DFT-r2SCAN run on N3 Ti1 W1 [Cmcm] finished: volume = 9.8 Å³ per atom
r2SCAN+U run on Au1 Cl36 Pu6 Rb5 [R3] finished: volume = 33.8 Å³ per atom
DFT-r2SCAN run on Al16 Hf6 Rh7 [Fm-3m] finished: volume = 15.7 Å³ per atom
r2SCAN+rVV10 run on Ge1 Hf2 Pb1 Te2 [P63/mmc] finished: volume = 26.1 Å³ per atom
DFT-r2SCAN run on Al1 Be1 O4 Sc1 [Pnma] finished: volume = 9.4 Å³ per atom
r2SCAN+rVV10 run on N6 Pb2 Sc7 [P-6m2] finished: volume = 14.1 Å³ per atom
DFT-r2SCAN run on Ca2YB2N4Cl [P-3m1] finished: volume = 16.1 Å³ per atom
DFT-r2SCAN run on La3 Nb1 O7 [Cmcm] finished: volume = 15.0 Å³ per atom [measured: volume = 15.01 Å³/atom (diffraction)]